First-principles data

When Al4As2S3 (P-6m2) is calculated with PBE, the polycrystalline shear modulus in the Voigt-Reuss-Hill approximation is 11.87 GPa, the Young's modulus E in the Hill approximation is 33.69 GPa, the c11 is 128.2 GPa, the c12 is 55.74 GPa, the c13 is 43.36 GPa and the c33 is 94.62 GPa. When In2Ga5P7 (Imm2) is calculated with SevenNet-0 (machine-learned potential), the polycrystalline shear modulus in the Voigt-Reuss-Hill approximation is 29.23 GPa, the Young's modulus E in the Hill approximation is 76.84 GPa, the Poisson's ratio (Hill) is 0.314 and the hardness (Vickers, empirical estimate) is 4.414 GPa. We ran PBEsol on GaAlNP (P3m1) and found that its polycrystalline shear modulus in the Voigt-Reuss-Hill approximation is 56.41 GPa, its Young's modulus E in the Hill approximation is 145.3 GPa, its c11 is 183.1 GPa, its c12 is 78.79 GPa, its c13 is 64.94 GPa and its c33 is 250.4 GPa. When ZrMoSi (Fmmm) is calculated with PET-OMat-S (machine-learned potential), the polycrystalline shear modulus in the Voigt-Reuss-Hill approximation is 96.38 GPa, the Young's modulus E in the Hill approximation is 242.4 GPa, the Poisson's ratio (Hill) is 0.258, the v_L (polycrystal) is 6.403 km/s, the transverse wave speed c_T in a polycrystalline solid is 3.659 km/s and the Debye temperature Θ_D from the average sound velocity is 475.0 K. When YScAl4N6 (Pm) is calculated with PET-MAD-S 1.6+D3(BJ) (machine-learned potential), the polycrystalline shear modulus in the Voigt-Reuss-Hill approximation is 126.1 GPa, the Young's modulus E in the Hill approximation is 282.3 GPa, the frequency of the highest optical mode at Γ in the computed cell is 817.8 cm⁻¹, the mixing energy relative to YSc5N6 and YAl5N6 in the P2/m structure is 91.04 meV/atom, the Poisson's ratio (Hill) is 0.119 and the v_L (polycrystal) is 8.029 km/s. When Al2NP (P3m1) is calculated with MACE-MPA-0 (machine-learned potential), the polycrystalline shear modulus in the Voigt-Reuss-Hill approximation is 54.36 GPa, the Young's modulus E in the Hill approximation is 141.4 GPa, the c11 is 175.1 GPa, the c12 is 84.06 GPa, the c13 is 74.48 GPa and the c33 is 255.9 GPa. When Be6Te5Se (Cm) is calculated with PET-OMat-S (machine-learned potential), the polycrystalline shear modulus in the Voigt-Reuss-Hill approximation is 41.24 GPa, the Young's modulus E in the Hill approximation is 99.90 GPa, the frequency of the highest optical mode at Γ in the computed cell is 509.6 cm⁻¹, the mixing energy relative to BeSe and BeTe in the F-43m structure is 14.63 meV/atom, the Poisson's ratio (Hill) is 0.211 and the v_L (polycrystal) is 4.797 km/s. We ran rev-vdW-DF2 on L12 LaSn3 (Pm-3m) and found that its polycrystalline shear modulus in the Voigt-Reuss-Hill approximation is 23.24 GPa, its Young's modulus E in the Hill approximation is 60.73 GPa, its c11 is 72.13 GPa, its c12 is 42.54 GPa, its c44 is 31.45 GPa and its Poisson's ratio (Hill) is 0.307. Experiment gives it a Young's modulus of 64 GPa (nanoindentation), a C11 of 70.5 GPa (295 K, inelastic neutron scattering), a C12 of 42 GPa (295 K, inelastic neutron scattering) and a C44 of 33.5 GPa (295 K, inelastic neutron scattering). We ran PBE on cubic CaRbF3 and found that its polycrystalline shear modulus in the Voigt-Reuss-Hill approximation is 26.25 GPa, its Young's modulus E in the Hill approximation is 66.46 GPa, its c11 is 99.89 GPa, its c12 is 21.05 GPa, its c44 is 19.88 GPa and its frequency of the highest optical mode at Γ in the computed cell is 446.0 cm⁻¹. In the lab, it shows a shear modulus of 27.28 GPa (cubic perovskite, 298 K, Hill average of measured single-crystal elastic constants, ultrasonic pulse). When In3GaTe2Se2 (P3m1) is calculated with MACE-MPA-0+D3(BJ) (machine-learned potential), the polycrystalline shear modulus in the Voigt-Reuss-Hill approximation is 12.79 GPa, the Young's modulus E in the Hill approximation is 33.29 GPa, the c11 is 60.24 GPa, the c12 is 22.11 GPa, the c13 is 12.24 GPa and the c33 is 43.30 GPa. We ran PET-MAD-S 1.6+D3(BJ) (machine-learned potential) on In3Se2S (Cm) and found that its polycrystalline shear modulus in the Voigt-Reuss-Hill approximation is 16.14 GPa, its Young's modulus E in the Hill approximation is 41.22 GPa and its Poisson's ratio (Hill) is 0.277. We ran MACE-MPA-0 (machine-learned potential) on VSnH (P-6m2) (remark: doubtful: it relaxed to a cell whose proportions differ from the given one's by over 8%) and found that its polycrystalline shear modulus in the Voigt-Reuss-Hill approximation is 53.57 GPa, its Young's modulus E in the Hill approximation is 137.8 GPa, its c11 is 178.9 GPa, its c12 is 82.03 GPa, its c13 is 64.51 GPa and its c33 is 188.7 GPa. We ran PET-OMat-S (machine-learned potential) on Ta2RuCo (P4/mmm) (remark: not the ground state) and found that its polycrystalline shear modulus in the Voigt-Reuss-Hill approximation is 43.65 GPa, its Young's modulus E in the Hill approximation is 123.0 GPa, its c11 is 273.6 GPa, its c12 is 183.6 GPa, its c13 is 215.4 GPa and its c33 is 243.9 GPa. We ran PET-MAD-S 1.6 (machine-learned potential) on TiNbC (P3m1) (remark: doubtful: the cell is unstable against strain in DFT) and found that its polycrystalline shear modulus in the Voigt-Reuss-Hill approximation is 43.19 GPa, its Young's modulus E in the Hill approximation is 119.2 GPa, its c11 is 317.0 GPa, its c12 is 84.00 GPa, its c13 is 93.89 GPa and its c33 is 313.8 GPa. We ran MACE-MPA-0+D3(BJ) (machine-learned potential) on InAlO3 (Cm) and found that its polycrystalline shear modulus in the Voigt-Reuss-Hill approximation is 59.57 GPa, its Young's modulus E in the Hill approximation is 152.9 GPa, its frequency of the highest optical mode at Γ in the computed cell is 750.7 cm⁻¹, its Poisson's ratio (Hill) is 0.283, its v_L (polycrystal) is 5.927 km/s and its transverse wave speed c_T in a polycrystalline solid is 3.260 km/s. When Zr3WCo2Si3 (Amm2) is calculated with MACE-MPA-0 (machine-learned potential), the polycrystalline shear modulus in the Voigt-Reuss-Hill approximation is 86.76 GPa, the Young's modulus E in the Hill approximation is 226.0 GPa and the frequency of the highest optical mode at Γ in the computed cell is 383.5 cm⁻¹. We ran SevenNet-l3i5 (machine-learned potential) on MgMoO4 (Cmcm) and found that its polycrystalline shear modulus in the Voigt-Reuss-Hill approximation is 34.42 GPa, its Young's modulus E in the Hill approximation is 85.50 GPa and its frequency of the highest optical mode at Γ in the computed cell is 920.0 cm⁻¹. When Al3Ni (Pm-3m) is calculated with EAM (force field), the polycrystalline shear modulus in the Voigt-Reuss-Hill approximation is 67.56 GPa, the Young's modulus E in the Hill approximation is 175.0 GPa, the mixing energy relative to Ni and Al in the Fm-3m structure is -260.6 meV/atom, the Poisson's ratio (Hill) is 0.295, the v_L (polycrystal) is 7.423 km/s and the transverse wave speed c_T in a polycrystalline solid is 4.001 km/s. Experiment gives Al3Ni (Pnma) a Young's modulus of 138 GPa (single crystal, whisker, along its axis, median). We ran r2SCAN on GaInO3 (R-3) and found that its polycrystalline shear modulus in the Voigt-Reuss-Hill approximation is 80.87 GPa, its Young's modulus E in the Hill approximation is 214.0 GPa, its c11 is 344.9 GPa, its c12 is 168.7 GPa, its c13 is 126.6 GPa and its c33 is 296.7 GPa. We ran r2SCAN+rVV10 on CsRbNi2Cl6 (P-6m2) and found that its polycrystalline shear modulus in the Voigt-Reuss-Hill approximation is 11.36 GPa, its Young's modulus E in the Hill approximation is 29.38 GPa, its frequency of the highest optical mode at Γ in the computed cell is 291.6 cm⁻¹, its highest spin moment of any atom is 1.595 μ_B, its mixing energy relative to RbNiCl3 and CsNiCl3 in the P63/mmc structure is 2.667 meV/atom and its Poisson's ratio (Hill) is 0.293. We ran PET-MAD-S 1.6 (machine-learned potential) on ordered SnTe0.5Se0.5 (P4/mmm) and found that its polycrystalline shear modulus in the Voigt-Reuss-Hill approximation is 22.55 GPa, its Young's modulus E in the Hill approximation is 57.54 GPa, its mixing energy relative to SnTe and SnSe in the Fm-3m structure is 32.62 meV/atom, its Poisson's ratio (Hill) is 0.276, its v_L (polycrystal) is 3.450 km/s and its transverse wave speed c_T in a polycrystalline solid is 1.919 km/s. When Hf2Ta2NbC5 (R-3m) is calculated with PET-OMAD-S (machine-learned potential), the polycrystalline shear modulus in the Voigt-Reuss-Hill approximation is 169.0 GPa, the Young's modulus E in the Hill approximation is 419.2 GPa, the c11 is 483.5 GPa, the c12 is 144.0 GPa, the c13 is 181.2 GPa and the c33 is 439.9 GPa. When Nb3Ni8 (C2/m) is calculated with MACE-MPA-0 (machine-learned potential), the polycrystalline shear modulus in the Voigt-Reuss-Hill approximation is 92.97 GPa, the Young's modulus E in the Hill approximation is 243.5 GPa and the frequency of the highest optical mode at Γ in the computed cell is 238.1 cm⁻¹. When NiAuAg6In4 (Cm) is calculated with PET-OMat-S (machine-learned potential), the polycrystalline shear modulus in the Voigt-Reuss-Hill approximation is 17.90 GPa, the Young's modulus E in the Hill approximation is 49.90 GPa, the frequency of the highest optical mode at Γ in the computed cell is 160.2 cm⁻¹, the mixing energy relative to NiAg3In2 and AuAg3In2 in the Pm structure is -0.860 meV/atom, the Poisson's ratio (Hill) is 0.394 and the v_L (polycrystal) is 3.188 km/s. We ran rigid-ion Morse (force field) on SnSi2GeO8 (P2) (remark: doubtful: it relaxed to a cell whose proportions differ from the given one's by over 8%) and found that its polycrystalline shear modulus in the Voigt-Reuss-Hill approximation is 106.2 GPa, its Young's modulus E in the Hill approximation is 268.5 GPa, its frequency of the highest optical mode at Γ in the computed cell is 970.4 cm⁻¹, its Poisson's ratio (Hill) is 0.264, its v_L (polycrystal) is 7.897 km/s and its transverse wave speed c_T in a polycrystalline solid is 4.469 km/s. When Fe3Co2Ni (Cmmm) is calculated with EAM (force field) (remark: doubtful: it relaxed to a cell whose proportions differ from the given one's by over 8%), the polycrystalline shear modulus in the Voigt-Reuss-Hill approximation is 59.16 GPa, the Young's modulus E in the Hill approximation is 158.8 GPa, the Poisson's ratio (Hill) is 0.342, the v_L (polycrystal) is 5.435 km/s, the transverse wave speed c_T in a polycrystalline solid is 2.664 km/s and the Debye temperature Θ_D from the average sound velocity is 395.5 K. When BaSeS (Cc) is calculated with SevenNet-0+D3(BJ) (machine-learned potential), the polycrystalline shear modulus in the Voigt-Reuss-Hill approximation is 6.93 GPa and the Young's modulus E in the Hill approximation is 19.43 GPa. When Sn2Pb6Se5TeS2 (Pm) is calculated with PET-OMat-S (machine-learned potential), the polycrystalline shear modulus in the Voigt-Reuss-Hill approximation is 14.65 GPa, the Young's modulus E in the Hill approximation is 37.95 GPa, the frequency of the highest optical mode at Γ in the computed cell is 179.5 cm⁻¹ and the mixing energy relative to Sn2Pb6Se5Te3 and Sn2Pb6Se5S3 in the Pm structure is 10.03 meV/atom. We ran SevenNet-0 (machine-learned potential) on CdMgAl2Ga2O8 (Imm2) and found that its polycrystalline shear modulus in the Voigt-Reuss-Hill approximation is 61.31 GPa, its Young's modulus E in the Hill approximation is 163.8 GPa, its frequency of the highest optical mode at Γ in the computed cell is 761.9 cm⁻¹, its mixing energy relative to CdMgGa4O8 and CdMgAl4O8 in the F-43m structure is 1.593 meV/atom, its Poisson's ratio (Hill) is 0.336 and its v_L (polycrystal) is 7.032 km/s. When InMn2AlGe2 (P4mm) is calculated with PET-OMat-S (machine-learned potential), the polycrystalline shear modulus in the Voigt-Reuss-Hill approximation is 50.24 GPa, the Young's modulus E in the Hill approximation is 126.5 GPa, the c11 is 133.0 GPa, the c12 is 77.68 GPa, the c13 is 42.24 GPa and the c33 is 199.8 GPa. When ZnCdGa4O8 (F-43m) is calculated with LDA, the polycrystalline shear modulus in the Voigt-Reuss-Hill approximation is 68.69 GPa, the Young's modulus E in the Hill approximation is 184.2 GPa, the frequency of the highest optical mode at Γ in the computed cell is 769.6 cm⁻¹, the Poisson's ratio (Hill) is 0.341, the v_L (polycrystal) is 6.624 km/s and the transverse wave speed c_T in a polycrystalline solid is 3.257 km/s. When In6C3Te2S (Cm) is calculated with MACE-MPA-0 (machine-learned potential), the polycrystalline shear modulus in the Voigt-Reuss-Hill approximation is 16.23 GPa, the Young's modulus E in the Hill approximation is 41.86 GPa, the frequency of the highest optical mode at Γ in the computed cell is 447.2 cm⁻¹ and the mixing energy relative to In2CTe and In2CS in the R3m structure is 5.148 meV/atom.